According to HSE06, N on As's site next to Sn on Ga's site in zinc-blende GaAs (F-43m) (remark: shallow levels aren't counted) has an upper limit of the stable charge-state range of 1 e and a most negative thermodynamically stable charge state of -1 e.
At the HSE06 level, indium-site lithium in InAs (remark: further charges may be stable) shows an ε(0/-1) − E_v of 0.02 eV, an E_c − ε(0/-1) of 0.40 eV, an ε(-1/-2) − E_v of 0.09 eV and an E_c − ε(-1/-2) of 0.34 eV.
According to HSE06, zinc-site lanthanum in ZnInGaO₄ (R3m, No. 160) (remark: further charges may be stable) has an ε(+1/0) − E_v of 3.00 eV and an E_c − ε(+1/0) of 0.03 eV.
At the r²SCAN level, a neutral O vacancy in Ba3In(BO3)3 (R-3) (site 18f at 0.05 0.16 0.38, O-rich) shows an E_form of 5.63 eV.
At the r²SCAN level, the (100) surface of Ni4GeSi3 (P21/m) (ending in 2 Si over 4 Ni) shows a WF of 4.94 eV.
At the r²SCAN with HSE06 band edges level, InAl7N8 (Cm) shows a p-type Fermi-level pinning energy relative to the valence band maximum of 0.13 eV and an n-type pinning energy below the conduction band minimum of 0.14 eV.
According to r²SCAN, BaBi₂O₅(021) surface (Cmcm, No. 63) (top layer O, then Ba) has a WF of 4.16 eV.
At the r²SCAN with HSE06 band edges level, tellurium-site nitrogen in marcasite-type RuTe₂ (Pnnm, No. 58) (in the growth that favours it most) (remark: further charges may be stable) shows a ΔE_f(q = +1) with the Fermi energy at the VBM of 4.14 eV, a ΔE_f(q = 0) with the Fermi energy at the VBM of 5.04 eV and a ΔE_f(q = -1) with the Fermi energy at the VBM of 5.58 eV.
According to r²SCAN+rVV10 with HSE06 band edges, the cadmium self-interstitial in Ruddlesden-Popper Rb₂CdCl₄ (remark: further charges may be stable) has an ε(+2/0) − E_v of 3.22 eV and an E_c − ε(+2/0) of 1.37 eV.
According to r²SCAN+rVV10 with HSE06 band edges, a cesium vacancy in Cs₂Te₂ (Pbam, No. 55) (remark: further charges may be stable) has a PL FWHM (300 K, electron capture, initial charge 0) of 0.29 eV.
According to r²SCAN with HSE06 band edges, the niobium self-interstitial in CoNbO₄ (C2/m, No. 12) has a number of unpaired electrons (q = +5) of 0.00, a number of unpaired electrons (q = +4) of 1 and a number of unpaired electrons (q = +3) of 0.00.
According to r²SCAN, Sr₃Cu₂Ga₄(201̄) surface (C2/m, No. 12) (top layer Sr, then Cu) has a WF of 2.61 eV.
At the r²SCAN with HSE06 band edges level, bismuth-site tin in Aurivillius-phase Bi₂W₂O₉ (Pbcn, No. 60) shows an ε(+1/-1) − E_v of 2.33 eV and an E_c − ε(+1/-1) of 1.23 eV.
According to r²SCAN, the (101) surface of SrAuSi3 (I4mm) (ending in half a plane of Sr over Si) has an averaged surface energy E_surf of 0.93 J m-2 and an average isotropic surface stress (positive = tensile) of 0.6 N/m.
At the r²SCAN level, Ba₂MgB₂S₆(201̄) surface (C2/m, No. 12) (top layer S, then B) shows a surface relaxation Δz of the outer S atoms (relative to the slab center, outward positive) of -0.06 Å.
According to r²SCAN, the (100) surface of SrTiO3 (P4mm) (ending in TiO2 over SrO, from the bulk band edges) has an E_vac − E_VBM of 6.43 eV. Experimentally, SrTiO3 (cubic perovskite, Pm-3m) has an ionisation energy of 7.5 eV ((001) face, photoelectron spectroscopy).